DFT results

When orthorhombic Ga3PSb2 (space group Imm2, #44) is calculated with GGA-PBEsol, the lowest optical phonon frequency at Γ (imaginary shown as negative) is 51.47 1/cm, the average lattice thermal conductivity at 300 K is 17.88 W m⁻¹ K⁻¹ and the directionally averaged lattice thermal conductivity at 300 K without isotope scattering is 18.33 W m⁻¹ K⁻¹.
We ran HSE on Ta3In (space group P4/mmm) (-2.4% biaxial strain in the (100) plane) and found that its lowest optical phonon frequency at Γ (imaginary shown as negative) is 108.2 1/cm.
When hexagonal YMgGa (space group P63mc, #186) (at 4 GPa) is calculated with GGA-PBEsol, the density of electronic states g(E) within roughly 0.2 eV on either side of the Fermi level is 0.526 states/eV per atom.
When trigonal Mo2SnS2Se4 (space group P3m1, #156) is calculated with LDA, the lowest optical phonon frequency at Γ (imaginary shown as negative) is -47.66 1/cm.
When YInO3 (space group Pnma) (+0.8% biaxial strain in the (010) plane) is calculated with GGA-PBEsol, the lowest optical phonon frequency at Γ (imaginary shown as negative) is -36.79 1/cm, the mean electronic dielectric constant ε_∞ is 4.688 and the long-wavelength refractive index n_∞ averaged over polarisation directions is 2.165.
When tetragonal SiS2 (space group I-42d, #122) (+2.25% uniaxial strain along [110]) is calculated with AM05, the strain energy is 0.891 meV per atom and the σ_uniaxial (tensile > 0) is 0.573 GPa.
When orthorhombic Au2GeTe3 (space group Cmc21, #36) is calculated with vdW-DF-cx (remark: doubtful: the cells may differ in a second way, such as a distortion that only some of them made, so their differences needn't come from the stated change), the V/N is 31.4 Å^3/atom.
Measurements on unstrained MnNi3 (Pm-3m) find a volume of 11.60 Å³/atom (diffraction). When L12 MnNi3 (space group Pm-3m) (-2% uniaxial strain along [001]) is calculated with MEAM (force field), the V/N is 11.2 Å^3/atom.